DFT results

| compound | symmetry | system | theory | remark | atomic volume [A^3/atom] | lab value |
|---|---|---|---|---|---|---|
| PtPd15 | P-6m2 | - | r2SCAN | - | 15 | - |
| GaBiSe₄ | Cmmm | - | r2SCAN | - | 27 | - |
| Al2SSe2 | Cc | - | MACE-MPA-0 (machine-learned potential) | - | 25 | - |
| Fe4Pt6CoNi | P4/mmm | at 8 GPa | SevenNet-l3i5 (machine-learned potential) | - | 13 | - |
| InGa2AlSb4 | I-4 | - | PBEsol | - | 30 | - |
| FeRh₄ZnCd₂ | P4/mmm | - | MACE-MPA-0 (machine-learned potential) | not the ground state | 15 | - |
| NbIr₂Ru | Cmcm | - | PBEsol | - | 14 | - |
| Mo₂Ru₃Co₃ | Amm2 | - | PBEsol | - | 13 | - |
| ScAg₅As | P4/mmm | - | SevenNet-l3i5 (machine-learned potential) | - | 20 | - |
| Be₂SSe | I-42d | (100) plane strained biaxially by -2% | r2SCAN | - | 15 | - |
| Ba₂ZnAsBi | P2₁/m | (010) plane strained biaxially by -2% | PBEsol | - | 34 | - |
| C₁₀H₆Cl₂N₄ | P-1 | - | rVV10 | - | 11 | - |
| CoPt₂Ni₉ | P4/mmm | under uniaxial strain of -0.8% in the [100] direction | r2SCAN | - | 11 | - |
| BaCoRh₄P₂ | Immm | - | PBEsol | - | 15 | - |
| HfTi₂N₃ | P2₁/m | - | HSEsol | - | 10 | - |
| CdNiO₂ | Pmmm | - | r2SCAN | - | 11 | - |
| ZrTi₂MoZn₂ | Cmmm | - | r²SCAN+SOC | - | 17 | - |
| tetragonal silver gallium sulfide | - | (100) plane strained biaxially by -1.6% | r2SCAN | - | 21 | unstrained AgGaS2 (I-42d): volume = 21.15 Å³/atom (diffraction) |
| ZrTiCu | Cmmm | - | r2SCAN | - | 17 | - |
| WSe₂ (tungsten diselenide) | P-6m2 | at p = 8 GPa | LDA | - | 19 | WSe2 (P63/mmc) at ambient pressure: volume = 20.15 Å³/atom (diffraction) |
| VGe₂ (vanadium digermanide) | P6₂22 | - | PBEsol | - | 14 | - |
| ZnIn₃AsSe₄ | P1 | P1 site ordering, fraction of unlike pairs = 44% | PBEsol | - | 27 | - |
| Zn₃V₂O₈ (zinc orthovanadate) | R-3m | (0001) plane strained biaxially by -1% | HSE06 | - | 11 | - |
| CrMn₂Cl₆ | C2/m | - | rev-vdW-DF2 | - | 22 | - |
| HfSnS₂Te₂ | Imma | (001) plane strained biaxially by +1.2% | PET-MAD-S 1.6 (machine-learned potential) | - | 28 | - |
| SrCd₃Ga₂ | P6/mmm | - | MS2 | - | 23 | - |
| AgAlTe2 | I-42d | - | PET-MAD-S 1.6+D3(BJ) (machine-learned potential) | - | 30 | volume = 29.31 Å³/atom (diffraction) |
| BaSrIrO₄ | Cmmm | - | SevenNet-l3i5 (machine-learned potential) | - | 15 | - |
| USSe | Pnma | under uniaxial strain of +1.5% in the [100] direction | PBEsol | - | 21 | - |
| Nb4GaC2P | P-6m2 | - | MACE-MPA-0 (machine-learned potential) | - | 14 | - |
| Pd₄CuIn | F-43m | - | MACE-MPA-0 (machine-learned potential) | - | 17 | - |
| Ta2Nb2CrN5 | P-6m2 | - | PET-OMat-S (machine-learned potential) | - | 11 | - |